DFT results

C3H5AuClN (space group P21/m, #11) by r²SCAN+D3(BJ) → computed Eg^dir 3.932 eV
AuCl3 (space group P21/c), +1% biaxial strain in the (001) plane by GW (G₀W₀@r²SCAN) → computed Eg^dir 3.742 eV
AlO6Y3 (space group R3, #146), under 9 GPa by PBE0@PBE → computed Eg^dir 7.191 eV
lead hafnate (PbHfO3) (space group Ima2, #46), +4.5% [001]/[010] shear strain by PBE0 → computed Eg^dir 4.035 eV; vs lab value: unstrained PbHfO3 (perovskite, Pbam): band gap = 3.4 eV (optical measurement)
sulfur (S) (space group P-1, #2), under 0.5 GPa by rev-vdW-DF2 → computed Eg^dir 2.028 eV
YAlCO (space group R-3m), -1.6% uniaxial strain along [11-20] by vdW-DF-C09 → computed Eg^dir 0.986 eV
C2F3N (space group Cmc21, #36), under 3 GPa by HSE06+D3 → computed Eg^dir 8.711 eV
α-N (space group Pa-3) by HSE06+D3 → computed Eg^dir 9.608 eV; vs lab value: N2 (Pa-3): optical gap = 8.5 eV (film, 6 K, VUV absorption)
Bi4HfPt4Zr2 (space group I-42m, #121) by HSE06 (remark: doubtful: two programs disagree under PBEsol) → computed Eg^dir 1.143 eV
CsNaBr2 (space group P4/nmm), +1.5% biaxial strain in the (001) plane, other dimensions held by optB88-vdW → computed Eg^dir 3.970 eV
BrCl3OW (space group P1, #1) by r²SCAN+rVV10 → computed Eg^dir 1.688 eV
Se6Sn2Ti (space group R-3, #148) by HSE06+D3(BJ) (remark: doubtful) → computed Eg^dir 0.698 eV
RbTe (space group Pbam, #55) by B3LYP → computed Eg^dir 2.137 eV
CdAlBSnO6 (space group R3) by HSE06 → computed Eg^dir 3.833 eV
SnGe4S3Te2 (space group R3m), +2.4% biaxial strain in the (0001) plane by LDA → computed Eg^dir 0.206 eV
Li3NbS2Se2 (space group Cmm2) by r²SCANh → computed Eg^dir 3.734 eV